Relaxed structures from a DFT study of Ce on Zr's site in PbZrO3 (Pbam)

They can include metastable forms and reference structures, such as a clean host or a free molecule. Learned potentials proposed many of the starting structures, and made any amorphous part.

A periodic cell (48 O, 16 Pb and 16 Zr atoms), relaxed in DD-RSH-CAM with forces of up to 0.10 eV/Å left:
80
Lattice="-5.9157 0 8.2202 5.9157 0 8.2202 0 11.8259 0" pbc="T T T"
O 0.019 0.008 1.967
Zr 1.416 4.478 2.013
Zr -1.392 7.354 2.019
O 0.185 2.876 2.187
O 0.003 5.911 2.168
O -0.175 8.965 2.164
Pb -1.817 4.37 3.862
Pb 1.865 7.47 3.908
Pb 1.147 1.801 4.011
Pb -1.122 10.036 4.02
O -1.234 1.52 4.124
O 1.672 4.194 4.135
O -1.656 7.635 4.13
O 1.258 10.292 4.127
O 2.969 5.915 6.047
Zr -1.54 1.439 6.126
Zr 4.37 1.439 6.131
O -2.934 5.897 6.103
Zr -4.352 10.387 6.135
Zr 1.569 10.39 6.129
O 0.228 2.811 6.212
Zr 1.444 4.532 6.165
O 0.007 5.913 6.179
Zr -1.423 7.303 6.16
O -0.219 9.029 6.2
O -2.769 3.041 6.287
O 3.153 3.051 6.273
O -3.14 8.765 6.275
O 2.785 8.775 6.28
O -2.94 11.819 6.283
O 2.982 11.816 6.269
O 0.01 -0.001 6.489
Pb -4.783 1.565 7.993
Pb 1.111 1.582 8.021
Pb -1.101 10.286 7.993
Pb 4.813 10.265 8.004
Pb -1.815 4.136 8.091
Pb 4.109 4.108 8.145
Pb -4.086 7.708 8.127
Pb 1.827 7.718 8.135
O -1.279 1.721 8.246
O 4.644 1.73 8.242
O -4.206 4.379 8.234
O 1.726 4.379 8.241
O -1.703 7.448 8.24
O 4.22 7.443 8.236
O -4.609 10.098 8.246
O 1.301 10.103 8.242
Zr 1.404 4.481 10.244
Zr -1.393 7.354 10.241
O 0.01 11.822 10.198
O 2.973 0 10.269
Zr -1.521 1.401 10.271
Zr 4.406 1.385 10.27
O -2.734 3.108 10.329
O 3.203 3.121 10.307
O -3.167 8.714 10.317
O 2.738 8.707 10.303
Zr -4.376 10.44 10.27
Zr 1.535 10.45 10.268
O -2.935 11.819 10.289
O 0.2 2.857 10.378
O 0.015 5.922 10.376
O -0.168 8.959 10.396
O -2.946 5.91 10.611
O 2.972 5.909 10.595
Pb -1.858 4.353 12.138
Pb 1.848 7.5 12.107
Pb 1.148 1.803 12.242
Pb -1.126 10.043 12.218
O -1.229 1.533 12.349
O 1.674 4.196 12.346
O 1.273 10.284 12.348
O -1.661 7.645 12.351
O 0.244 2.798 14.419
Zr 1.44 4.532 14.371
O 0.019 5.924 14.38
Zr -1.421 7.303 14.375
O -0.218 9.03 14.428
O 0.019 0.005 14.713
